Simulation summary

monoclinic YLuGe₂O₇ (#5) was studied in r²SCAN+D3(BJ) (remark: doubtful: the cell and its end members may not have kept one structure), where its energy of mixing from Lu2Ge2O7 and Y2Ge2O7 in the C2/m structure equals -3.062 meV/atom.
Within PBEsol, RbAg3Te2 (P-3m1) (+1.6% biaxial strain in the (0001) plane, other dimensions held) is found to have an energy relative to the unstrained cell of 2.147 meV/atom and a mean in-plane stress, positive in tension of 0.593 GPa.
trigonal silver fulminate (AgNCO) (#148) was studied in HLE16, where its theoretical band gap equals 4.10 eV.
Within HSEsol, chalcopyrite copper gallium selenide (under biaxial strain of +2.25% in the (110) plane, other dimensions fixed) is found to have a theoretical band gap of 1.24 eV. Experimentally, unstrained CuGaSe2 (I-42d) has a band gap of 1.6 eV.
GaIn2AlN4 (Cmmm) (on the lattice of ScIn2AlN4) was studied in WC, where its theoretical band gap equals 0.44 eV.
Within PBEsol, cubic FeNi₇ (#225) is found to have a lowest optical phonon at the zone centre (negative if imaginary) of 145.4 cm⁻¹.
orthorhombic Ti₂As₂TeSe (#44) was studied in PBEsol (remark: doubtful: it relaxed to a cell whose proportions differ from the given one's by over 8%), where its volume equals 18.5 Å³/atom.
Within optB88-vdW, rhombohedral antimony(III) telluride (#166) is found to have a volume of 33.5 Å³/atom. Measurements on it find a volume of 31.97 Å³/atom (302 K, diffraction).
Within PBEsol, tetragonal AlCo₂Ni (#123) is found to have a formation energy of -0.26 eV/atom.
tetragonal HfAgZn₄ (#123) was studied in N12 (remark: without LO-TO splitting), where its highest zone-center phonon equals 178 cm-1.
rhombohedral La₆IrO₁₂ (#148) (+2.4% [0001] uniaxial strain) was studied in MACE-MPA-0+D3(BJ) (machine-learned potential), where its volume equals 16.1 Å³/atom.
Within LDA, Y2ScInN4 (P4/mmm) is found to have a bulk modulus of 192 GPa.
Within PBEsol, Ti2VC3 (Immm) is found to have a volume of 9.5 Å³/atom.
rhombohedral Sr₃Bi₂Se₆ (#166) (-1.5% axial strain along [11̄00] at fixed cross-section) was studied in rVV10, where its theoretical band gap equals 0.60 eV.
tetragonal BaYSe₂F (#123) was studied in BEEF-vdW, where its hole mass (harmonic mean over directions) equals 0.491 m_e, its shear modulus (Hill average) equals 30.21 GPa, its Young's modulus (Hill average) equals 76.06 GPa, its elastic constant C11 equals 110.3 GPa and its elastic constant C12 equals 29.09 GPa.
rhombohedral Mn₃ZnS₂Te₂ (#160) was studied in PBEsol (remark: not the ground state), where its magnetic moment equals 1.81 μB/atom.